BaIrO5 in P-1 was studied in r2SCAN, where its length of lattice vector a equals 4.835 Å, its length of lattice vector b equals 5.978 Å and its lattice constant c equals 6.883 Å.
Within r2SCAN, Hg_Zn (site 3 of 3) in Cd3Zn3S4Te2 in P3m1 (1 in 12) is found to have a length of lattice vector a of 4.174 Å, a lattice constant c of 20.41 Å, a doped-site bond distance d_avg, averaged over the 4 nearest neighbours of 2.692 Å and a per-atom volume change ΔV/V0 of 1.042 %.
Within r2SCAN, Ga2TaSbO8 in Cmmm is found to have a length of lattice vector a of 6.420 Å, a length of lattice vector b of 6.614 Å and a lattice constant c of 6.119 Å.
Within r2SCAN, W_Ta in TaNbNi2Al4 in Cm (1 in 4) is found to have a length of lattice vector a of 8.945 Å, a length of lattice vector b of 3.730 Å, a lattice constant c of 7.675 Å, a doped-site bond distance d_avg, averaged over the 12 nearest neighbours of 2.695 Å and a per-atom volume change ΔV/V0 of -0.677 %.
Within r2SCAN, Se_F in LaSF in P-6m2 (1 in 18) is found to have a length of lattice vector a of 4.170 Å, a lattice constant c of 4.043 Å, a doped-site bond distance d_avg, averaged over the 3 nearest neighbours of 2.863 Å and a per-atom volume change ΔV/V0 of 1.879 %.
Within r2SCAN, Ge_Mo (site 2 of 2) in beta′-MoO3 (1 in 8) is found to have a length of lattice vector a of 7.249 Å, a length of lattice vector b of 7.572 Å, a lattice constant c of 10.48 Å, a doped-site bond distance d_avg, averaged over the 4 nearest neighbours of 1.857 Å and a per-atom volume change ΔV/V0 of -1.820 %.
L12 NbIr3 was studied in r2SCAN, where its length of lattice vector a equals 3.904 Å. Experimentally, it has a = 3.893 Å (diffraction).
Al_Pd in PdNb2S4Se2 in C2/m (1 in 5) was studied in r²SCAN+D3(BJ), where its length of lattice vector a equals 12.19 Å, its length of lattice vector b equals 3.306 Å, its lattice constant c equals 9.963 Å, its doped-site bond distance d_avg, averaged over the 4 nearest neighbours equals 2.374 Å and its per-atom volume change ΔV/V0 equals 0.530 %.
Cd6SSe5 in Cmmm was studied in r2SCAN, where its length of lattice vector a equals 5.650 Å, its length of lattice vector b equals 16.94 Å, its lattice constant c equals 5.650 Å, its ρ_calc equals 6.763 g/cm³, its nearest-neighbor distance averaged over all atoms equals 2.794 Å and its shortest interatomic distance d_min equals 2.722 Å.
Within PBEsol, a (0001) film of Ge3N4 (about 8 Å thick) is found to have a length of lattice vector a of 8.093 Å, a nearest-neighbor distance averaged over all atoms of 1.812 Å and a height difference Δz between the highest and lowest atoms of 6.902 Å.
Within r2SCAN, Ca3Rh8In in Cm is found to have a length of lattice vector a of 9.128 Å, a length of lattice vector b of 5.270 Å and a lattice constant c of 9.120 Å.
Within PBEsol, SrLaO4 in C2/m is found to have a length of lattice vector a of 14.50 Å, a length of lattice vector b of 4.038 Å, a lattice constant c of 6.927 Å, a ρ_calc of 5.122 g/cm³, a nearest-neighbor distance averaged over all atoms of 2.015 Å and a cell angle beta (conventional cell) of 111.7 degrees.
Within r2SCAN, Cd substituting for Au in Ba2Au in P-3m1 (1 in 9) is found to have a length of lattice vector a of 4.800 Å, a lattice constant c of 7.717 Å, a doped-site bond distance d_avg, averaged over the 6 nearest neighbours of 3.421 Å and a per-atom volume change ΔV/V0 of 1.673 %.
Se_Ge in chalcopyrite MgGeAs2 (1 in 8) was studied in r2SCAN, where its length of lattice vector a equals 5.971 Å, its lattice constant c equals 11.24 Å, its doped-site bond distance d_avg, averaged over the 4 nearest neighbours equals 2.632 Å and its per-atom volume change ΔV/V0 equals 1.561 %.
Within r2SCAN, S_O (6-fold site) in Sr6NbO8 in I4/mmm (1 in 16) is found to have a length of lattice vector a of 7.272 Å, a lattice constant c of 10.28 Å, a doped-site bond distance d_avg, averaged over the 6 nearest neighbours of 2.717 Å and a per-atom volume change ΔV/V0 of 5.216 %.
Sn_P (next to 4 In) in In7AlP2Sb6 in Pm (1 in 4) was studied in r2SCAN, where its length of lattice vector a equals 9.028 Å, its length of lattice vector b equals 4.484 Å, its lattice constant c equals 12.84 Å, its doped-site bond distance d_avg, averaged over the 4 nearest neighbours equals 2.795 Å and its per-atom volume change ΔV/V0 equals 1.676 %.
O_N in Mn3N2 in P4/mmm (1 in 16) was studied in r2SCAN, where its length of lattice vector a equals 2.969 Å, its lattice constant c equals 12.07 Å, its doped-site bond distance d_avg, averaged over the 6 nearest neighbours equals 2.128 Å and its per-atom volume change ΔV/V0 equals 0.625 %.
In_Tl in BaTl2S2 in R-3m (1 in 14) was studied in r²SCAN+rVV10, where its length of lattice vector a equals 4.389 Å, its lattice constant c equals 27.59 Å, its doped-site bond distance d_avg, averaged over the 3 nearest neighbours equals 2.815 Å and its per-atom volume change ΔV/V0 equals -0.672 %.
Within r2SCAN, a two-dimensional crystal of InGaSeTe is found to have a length of lattice vector a of 4.065 Å and a height difference Δz between the highest and lowest atoms of 5.154 Å.
Within PBEsol, CsAlTe3 in P2_1/c is found to have a length of lattice vector a of 7.982 Å, a length of lattice vector b of 13.61 Å and a lattice constant c of 7.181 Å.
Y2Pt3AlGe4 in P-4m2 was studied in r2SCAN, where its length of lattice vector a equals 4.052 Å and its lattice constant c equals 11.14 Å.
Ag_Ni (next to 9 Ni and 3 Pd) in PdNi5 in P-62m (1 in 30) was studied in r2SCAN, where its length of lattice vector a equals 4.382 Å, its lattice constant c equals 4.179 Å, its doped-site bond distance d_avg, averaged over the 12 nearest neighbours equals 2.592 Å and its per-atom volume change ΔV/V0 equals 1.792 %.
Within r2SCAN, Si substituting for As in InGaAsSb in P4mm (1 in 8) is found to have a length of lattice vector a of 3.840 Å, a lattice constant c of 7.029 Å, a doped-site bond distance d_avg, averaged over the 5 nearest neighbours of 2.634 Å and a per-atom volume change ΔV/V0 of -0.521 %.
Within PBEsol, Co_Ni in L12 MnNi3 in Pm-3m (1 in 24) is found to have a length of lattice vector a of 3.503 Å, a doped-site bond distance d_avg, averaged over the 12 nearest neighbours of 2.472 Å and a per-atom volume change ΔV/V0 of -0.158 %.